First-principles data

Task: estimate the vdW-DF-cx result for BrCdHgP (Pmm2) (under 2 GPa pressure).
Answer: electron band mass 0.14 m_e

Task: estimate the RPBE result for AgCu5Pb2 intermetallic (Amm2) (fixed AgCu5Sn2 cell).
Answer: electronic DOS in a window of about ±0.2 eV centered on the Fermi energy 0.281 states/eV per atom

Q: What does PBE give for ordered In0.75Ga0.25Te (I422) (biaxial ε∥ = +1.5%, (001) plane)?
A: The computed band gap is 0.17 eV.

Q: What does PBE give for La2TiRuO6 (lanthanum titanium ruthenium oxide) (P4/mmm)?
A: The electronic DOS in a window of about ±0.2 eV centered on the Fermi energy is 0.246 states/eV per atom.

Task: estimate the r2SCAN result for CdIn2HfO6 (cadmium indium hafnium oxide) (P-6m2).
Answer: electronic DOS in a window of about ±0.2 eV centered on the Fermi energy 0.104 states/eV per atom

Measurements on TaSi2 (hexagonal, P6222) find a formation enthalpy of -28.5 kcal/mol (298 K).
Task: estimate the PBEsol result for TaSi2 (P6/mmm).
Answer: E_form -0.08 eV atom⁻¹

Q: What does PBEsol give for AsBi2O8P (C2)?
A: The computed minimum direct band gap is 3.361 eV.

Task: estimate the PBEsol result for Co5Pd intermetallic (P-3m1).
Answer: V/N 11.2 Å³/atom

As measured, AsIn (wurtzite, P63mc) has a band gap of 0.48 eV (nanostructure, 10 K, polarized photocurrent spectroscopy).
Task: estimate the PBE0 result for wurtzite AsIn.
Answer: computed band gap 1.07 eV

Task: estimate the PBEsol result for ScTaP2 (scandium tantalum phosphide) (P-3m1) (biaxial ε∥ = +2%, (0001) plane).
Answer: V/N 17.4 Å³/atom

Task: estimate the PBEsol result for VCoSi (vanadium cobalt silicide) (F-43m).
Answer: computed minimum direct band gap 1.020 eV

Task: estimate the PBE result for HOY (Fddd).
Answer: density 4.120 g/cm3, average nearest-neighbor distance 2.232 angstrom, cell parameter a 7.278 angstrom, b-axis lattice constant 8.738 angstrom, lattice constant c 10.74 angstrom and average of the 6 shortest interatomic distances from the Y site 2.246 angstrom

Task: estimate the MACE-MPA-0 (machine-learned potential) result for TiV2W3N6 (titanium vanadium tungsten nitride) (Imm2) (uniaxially strained by +3% along [001]).
Answer: ΔE vs. the undeformed cell 11.08 meV per atom and longitudinal stress in uniaxial tension (+) or compression (−) 11.86 GPa

Q: What does PBEsol give for MnCoPd3Ni3 intermetallic (P-4m2) (remark: not the ground state)?
A: The total magnetic moment per atom is 0.04 μB per atom.

Q: What does PBE give for LaGaSc2O6 (lanthanum gallium scandium oxide) (R3) (biaxial ε∥ = -1.2%, (10-10) plane) (remark: doubtful)?
A: The hole effective mass (harmonic mean over directions) is 1.762 m_e.

Q: What does MACE-MPA-0 (machine-learned potential) give for Ba3ZrTi2O9 (barium zirconium titanium oxide) (Pmm2) (uniaxially strained by +1% along [001])?
A: The V/N is 14.3 Å³/atom.

Task: estimate the PBE result for L12 Ni3Pt (under 4 GPa pressure).
Answer: V/N 12.0 Å³/atom

Q: What does r2SCAN+D3(BJ) give for As2BaGe (P3m1)?
A: The computed band gap is 0.00 eV.

Q: What does rigid-ion Morse (force field) give for CaZnO2 (calcium zinc oxide) (P-4m2) (remark: doubtful: it relaxed to a cell whose proportions differ from the given one's by over 8%)?
A: The V/N is 12.6 Å³/atom.

Task: estimate the PET-OMat-S (machine-learned potential) result for a sheet of WMoS4 (+1% biaxial strain in its plane).
Answer: frequency of the lowest Γ-point optical mode (negative values denote imaginary frequencies) 140.1 1/cm

Task: estimate the PBE result for ordered CrSe0.5Te0.5 (P3m1) (remark: not the ground state).
Answer: total magnetic moment per atom 0.01 μB per atom

Q: What does PBE give for NaCrO2 (sodium chromium oxide) (C2/m)?
A: The V/N is 10.4 Å³/atom.

Task: estimate the MACE-MPA-0 (machine-learned potential) result for Sr3ZrTi2O9 (strontium zirconium titanium oxide) (P4/mmm).
Answer: V/N 13.2 Å³/atom

In the lab, AsSe3Tl3 (R3m) shows a volume of 28.50 Å³/atom (diffraction).
Task: estimate the r2SCAN result for AsSe3Tl3 (R3m).
Answer: V/N 30.1 Å³/atom